First-principles data

PET-OMat-S (machine-learned potential) run on dhcp Mg [P63/mmc], started as P63/mmc finished: volume = 22.8 A^3/atom
r2SCAN run on trigonal GeSiC2 [P3m1], +3.6% biaxial strain in the (11-20) plane (remark: without LO-TO splitting) finished: highest Γ-point phonon frequency = 734 cm^-1
PBEsol run on triclinic Sc8YInN10 [P-1] finished: calculated minimum direct band gap = 0.885 eV
LDA run on wurtzite AlSb, +2.25% biaxial strain in the (0001) plane finished: volume = 29.8 A^3/atom [observed: unstrained AlSb (F-43m): volume 28.86 Å³/atom (diffraction)]
PBE run on Fe3Al [Fm-3m] finished: volume = 11.8 A^3/atom
optB88-vdW run on 4H-ZnS, started as P63mc (form 2) (remark: doubtful: it includes the strain energy of another functional's geometry) finished: enthalpy of formation = -0.97 eV per atom [observed: ZnS (zinc blende, F-43m): formation enthalpy -49.2 kcal/mol (298 K)]
rigid-ion Morse (force field) run on monoclinic GeSi2O6 [C2], -1.6% biaxial strain in the (001) plane finished: volume = 13.3 A^3/atom
rev-vdW-DF2 run on rhombohedral Na2Co3F8 [R-3m] finished: largest on-site spin moment = 2.669 μB
PW91 run on MgZrF6 [Fm-3m], at 10 GPa finished: calculated minimum direct band gap = 7.168 eV
LDA run on InGaSSe [P3m1], +2.4% biaxial strain in the (0001) plane (remark: doubtful: the gap is so narrow that the bands may be crossed or inverted) finished: calculated minimum direct band gap = 0.098 eV
PBEsol run on cubic Ni2CuSn [F-43m], at 6 GPa finished: volume = 12.5 A^3/atom [observed: Ni2CuSn (Fm-3m) at ambient pressure: volume 13.05 Å³/atom (diffraction)]
LDA run on orthorhombic FeNi2 [Fmmm] finished: average DOS within approximately ±0.4 eV of the Fermi level = 1.075 states/eV per atom, spin polarization near the Fermi level = -46.95 %, largest on-site spin moment = 2.577 μB
MACE-MPA-0 (machine-learned potential) run on TlSr2AsCl2 [P-6m2] finished: enthalpy of formation = -1.47 eV per atom
PBEsol run on trigonal GaAlNP [P3m1], -1% biaxial strain in the (0001) plane finished: volume = 14.8 A^3/atom
PBEsol run on rhombohedral MnCoTi2O6 [R3] (remark: not the ground state) finished: mass per unit volume = 5.042 g/cm³, mean NN distance = 1.918 Å, lattice parameter along the a axis = 5.022 Å, c-axis lattice parameter = 13.83 Å, ⟨d_NN⟩ (Co site, 6-fold coordination) = 2.070 Å
LDA run on body-centered cubic V finished: average DOS within approximately ±0.2 eV of the Fermi level = 1.653 states/eV per atom, Fermi velocity averaged over the Fermi surface = 4.256 10⁵ m/s, arithmetic mean of the Voigt and Reuss shear moduli = 25.59 GPa, E_VRH = 73.75 GPa, second-order elastic constant C11 = 316.8 GPa, second-order elastic constant C12 = 153.9 GPa [observed: shear modulus 46.4 GPa, Young's modulus 125 GPa, C11 228 GPa (cubic, single crystal, 293 K), C12 119 GPa (bcc)]